When NaSrBa2 in #216 is calculated with rev-vdW-DF2, the volume per atom is 53.1 Å³ per atom. We ran DFT-r2SCAN on B4PAsSb2 in #25 (external pressure of 2 GPa) and found that its frequency of the lowest Γ-point optical mode (negative values denote imaginary frequencies) is 114.2 cm^-1. We ran TPSSh on AlKS2 in #15 and found that its calculated E_gap is 4.52 eV. When InMg2 in #59 is calculated with mBEEF, the formation energy is -0.13 eV per atom. When Fe2Co3Sn in P-3m1 is calculated with vdW-DF-cx, the electronic density of states near the Fermi level (within about 0.2 eV) is 1.256 states/eV per atom, the spin polarization near E_F is -70.59 % and the maximum spin magnetic moment on a single atom is 2.826 Bohr magnetons. When CuCo2Zr2 in #71 is calculated with r2SCAN+SOC, the electronic density of states near the Fermi level (within about 0.2 eV) is 0.850 states/eV per atom. When ordered Sc0.5Ga0.25Al0.25N in #10 (uniaxial [100] strain of +2%, laterally clamped) is calculated with evGW@r2SCAN, the calculated E_gap is 2.76 eV. We ran LAK on NiMn2Cr in #123 (uniaxial [100] strain of +1.5%, laterally clamped) and found that its magnetic moment per atom is 2.66 Bohr magnetons per atom. We ran DFT-PBEsol on LaScAl2 in P4/mmm and found that its calculated E_gap is 0.00 eV. When CaC2N2Se2 in C2/c (+3.6% uniaxial strain along [010], other dimensions held) is calculated with r2SCAN0, the calculated E_gap is 5.07 eV. When ordered IrBiTe0.25Se0.75 in #146 is calculated with mBEEF, the formation energy is -0.22 eV per atom. When SnHfO4 in #15 ((100) in-plane biaxial strain of +1.5%, no out-of-plane cell relaxation) is calculated with DFT-r2SCAN, the frequency of the lowest Γ-point optical mode (negative values denote imaginary frequencies) is 99.10 cm^-1, the one-third of the trace of the high-frequency dielectric tensor is 4.564 and the n_∞ (orientational average) is 2.136. We ran PET-OMAD-S (machine-learned potential) on AuRu2Sc3 in #123 and found that its volume per atom is 16.8 Å³ per atom. We ran r2SCAN+rVV10 on PtTeSe4 in C2/m and found that its volume per atom is 24.7 Å³ per atom. We ran DFT-r2SCAN on orthorhombic ruthenium diboride and found that its electronic density of states near the Fermi level (within about 0.2 eV) is 0.191 states/eV per atom. We ran r2SCAN+D3(BJ)-ATM+SOC on RhAcH6 in #166 and found that its calculated direct band gap is 2.760 eV. We ran PBE0@PBE on NaCl-type calcium selenide and found that its calculated E_gap is 3.74 eV. Measurements on it find a band gap of 3.85 eV (NaCl type, single crystal, 2 K, indirect, X conduction band to Gamma valence band). We ran DFT-PBEsol on InGa3Al2P6 in Pmm2 and found that its direction-averaged hole mass m_h (harmonic mean) is 0.376 mₑ, its polycrystalline shear modulus in the Voigt-Reuss-Hill approximation is 46.08 GPa, its VRH-averaged elastic modulus E is 116.4 GPa, its VRH Poisson's ratio is 0.263 and its empirical-model Hv is 6.959 GPa. We ran HISS on SnFr2Cl4 in #139 and found that its effective mass of electrons is 0.28 mₑ. We ran DFT (LDA) on PbAg2BeTe4 in #121 and found that its electronic density of states near the Fermi level (within about 0.2 eV) is 0.505 states/eV per atom. When magnesium telluride (MgTe) in #160 is calculated with DFT-r2SCAN, the a-axis length is 4.576 angstrom, the unit-cell parameter c is 33.56 angstrom, the calculated density is 3.731 g/cm3, the average nearest-neighbor distance ⟨d_NN⟩ is 2.799 angstrom, the minimum first-shell coordination distance d_min of Te is 2.797 angstrom and the distance from tellurium to the furthest atom in its first coordination sphere is 2.803 angstrom. Experimentally, MgTe (wurtzite, P63mc) has a density of 3.86 g/cm³ (calculated (X-ray) density). We ran GAM on TaTiC2 in Pmmn and found that its electronic density of states near the Fermi level (within about 0.2 eV) is 0.298 states/eV per atom. We ran DFT-HSE06 on ordered Sr2AuAs0.5P0.5 in #10 (cell parameters taken from Ba4Au2AsP) and found that its average nearest-neighbor distance ⟨d_NN⟩ is 3.256 angstrom and its average of the 6 shortest interatomic distances from the Sr site is 3.387 angstrom. We ran DFT-r2SCAN on CaNiSiGe2 in I4mm and found that its formation energy is -0.44 eV per atom. We ran AM05 on InMgRbCl6 in #149 (remark: doubtful: it includes the strain energy of another functional's geometry) and found that its formation energy is -1.56 eV per atom. We ran DFT-r2SCAN on AuV in #129 (external pressure of 8 GPa) and found that its a-axis length is 3.154 angstrom, its unit-cell parameter c is 5.978 angstrom, its calculated density is 13.85 g/cm3, its average nearest-neighbor distance ⟨d_NN⟩ is 2.635 angstrom, its minimum first-shell coordination distance d_min of V is 2.598 angstrom and its distance from vanadium to the furthest atom in its first coordination sphere is 2.806 angstrom. When ordered Cd0.4Zn0.6Se in #44 is calculated with SOGGA, the formation energy is -0.57 eV per atom. We ran HSE03 on niobium monoxide (NbO) in #221 (external pressure of 10 GPa) and found that its calculated E_gap is 0.00 eV. Experiment gives NbO (Pm-3m) at ambient pressure a band gap of 0 eV (a metal, no gap). We ran PET-MAD-S 1.6 (machine-learned potential) on In3GaAl3P7 in R3m and found that its incompressibility is 73 GPa. When ordered Al0.5Ga0.5Co in #225 is calculated with DFT-PBEsol, the volume per atom is 11.3 Å³ per atom. When MgCd2BeSe4 in Pm (on the lattice of MgCd2BeS4) is calculated with HLE17, the calculated E_gap is 2.57 eV. When In2TeS4 in #87 is calculated with DFT-r2SCAN, the direction-averaged hole mass m_h (harmonic mean) is 2.331 mₑ.